DFT results

DFT (r2SCAN) run on In₂GaP₂As (No. 119), +3% equibiaxial strain in (001) finished: lowest q = 0 optical phonon frequency ν_opt (minus sign if imaginary) = 55.05 cm⁻¹, mean κ_lat (T = 300 K) = 20.48 W/(m·K), 300 K lattice thermal conductivity (LTC) transverse to the c axis = 22.88 W/(m·K), direction-averaged lattice contribution to the thermal conductivity at 300 K with every element isotopically pure = 20.60 W/(m·K)
DFT (r2SCAN) run on MoNi3Zn2 (P4/mmm) finished: cell volume per atom = 12.0 Å³/atom
AM05 run on Y₂S₂Se (No. 71) finished: electron effective mass m* = 0.45 m₀
DFT (r2SCAN) run on Co2PtPdSi2 (P4mm), +0.75% uniaxial strain along [110] finished: lattice parameter along the a axis = 3.571 Å, lattice constant c = 5.921 Å, mass density = 10.46 g/cm^3, average nearest-neighbor distance ⟨dNN⟩ = 2.293 Å, minimum first-shell distance around Pd = 2.363 Å, longest Pd bond length in the first coordination shell = 2.985 Å
r²SCAN+SOC run on YAgTeSe (No. 35) finished: cell volume per atom = 27.1 Å³/atom
DFT (PBEsol) run on NaRhTe₂ (No. 164) (remark: doubtful; without LO-TO splitting) finished: ω_max(Γ) = 207 cm⁻¹
hybrid DFT (HSE06) run on BaAuZn₂ (No. 166) finished: theoretical band gap = 0.00 eV
HSEsol run on NbPt₂ (No. 139) (remark: without LO-TO splitting) finished: ω_max(Γ) = 181 cm⁻¹
DFT (r2SCAN) run on Pd₁₀ZnIn (No. 12) finished: E_form = -0.30 eV atom⁻¹
DFT (PBEsol) run on NbCu₂Al₃ (No. 123) finished: basal-plane ρλ = 11.52 10⁻¹⁶ Ω m², ρ0λ along c = 11.45 10⁻¹⁶ Ω m², ν (Hill average) = 0.318, polycrystalline longitudinal sound velocity = 6.053 km/s, shear sound speed (polycrystalline) = 3.130 km/s, Debye temperature (elastic) = 432.6 K
DFT (r2SCAN) run on ordered Cs₀.₅Rb₀.₅H (No. 160) finished: harmonic average of the effective mass of holes over crystal directions = 0.887 m₀
hybrid DFT (HSE06) run on MoPt₂ (No. 71), uniaxial strain ∥ [010]: -2% finished: lowest q = 0 optical phonon frequency ν_opt (minus sign if imaginary) = 117.1 cm⁻¹
r²SCAN+D4 run on HgMg3Te4 (Amm2), +2% uniaxial strain along [001] finished: lowest q = 0 optical phonon frequency ν_opt (minus sign if imaginary) = 22.81 cm⁻¹
MACE-MPA-0 (machine-learned potential) run on AgAlSiSe₄ (No. 82) finished: compression modulus = 32 GPa
DFT (PBEsol) run on ordered PbS₀.₂₅Se₀.₂₅Te₀.₅ (No. 156) finished: theoretical direct band gap = 0.755 eV
WC run on SrLaPd₂ (No. 123) (remark: without LO-TO splitting) finished: ω_max(Γ) = 153 cm⁻¹
DFT (r2SCAN) run on MgTa3C (Pm-3m) finished: E_form = -0.02 eV atom⁻¹
DFT (LDA) run on GaAlPBi (No. 156) (remark: doubtful: it includes the strain energy of another functional's geometry) finished: E_form = -0.12 eV atom⁻¹
optB88-vdW run on 1T-ZrTe2 (P-3m1) finished: theoretical band gap = 0.00 eV
DFT (PBEsol) run on Mo₅Ru₃ (No. 123) finished: N(E) within ~0.2 eV of EF = 1.331 states/eV per atom
GFN1-xTB (tight binding) run on InGaAl2P4 (P-42m) finished: cell volume per atom = 22.7 Å³/atom
PET-OMAD-S (machine-learned potential) run on KGeP (No. 160) finished: elastic constant C44 = 21.12 GPa, ν (Hill average) = 0.230, polycrystalline longitudinal sound velocity = 4.635 km/s, shear sound speed (polycrystalline) = 2.746 km/s, Debye temperature (elastic) = 310.8 K
mTASK run on Na₂YBiTe₂Se₂ (No. 10) finished: theoretical band gap = 2.78 eV
DFT (PBEsol) run on Sr₅CaO₆ (No. 12) (remark: without LO-TO splitting) finished: ω_max(Γ) = 434 cm⁻¹
WC run on MnCo5Pd2 (I4/mmm) finished: net magnetization = 1.59 μ_B/atom
DFT (PBEsol) run on LiGeSb (No. 186) finished: N(E) within ~0.2 eV of EF = 0.181 states/eV per atom, G_VRH = 15.13 GPa, Hill-averaged Young's modulus = 38.50 GPa, elastic constant C11 = 73.46 GPa, elastic constant C12 = 27.26 GPa, elastic constant C13 = 21.04 GPa
DFT (r2SCAN) run on copper monoxide (CuO) (No. 160) (remark: without LO-TO splitting) finished: ω_max(Γ) = 441 cm⁻¹; vs measured: CuO (monoclinic tenorite, C2/c): highest zone-centre phonon 633.5 cm⁻¹ (powder, in situ Raman)
DFT (r2SCAN) run on LuAgOS (Cmme), on the lattice of LuAuOS finished: average nearest-neighbor distance ⟨dNN⟩ = 2.314 Å, average distance from the Ag site to its 2 nearest neighbors = 2.423 Å
DFT (r2SCAN) run on ZrCo₂As₂ (No. 139) finished: lowest q = 0 optical phonon frequency ν_opt (minus sign if imaginary) = 114.2 cm⁻¹
hybrid DFT (HSE06) run on Ta₂PtPd (No. 38) finished: E_form = -0.48 eV atom⁻¹
GFN1-xTB (tight binding) run on 4H-copper finished: total energy with respect to the face-centered cubic phase = 0.45 meV per atom
r²SCAN+D3(BJ) run on BiIn₃S₂Te₄ (No. 160), constrained to the BiSc₃S₂Te₄ lattice finished: average nearest-neighbor distance ⟨dNN⟩ = 2.812 Å, average first-shell bond length around the In site = 2.880 Å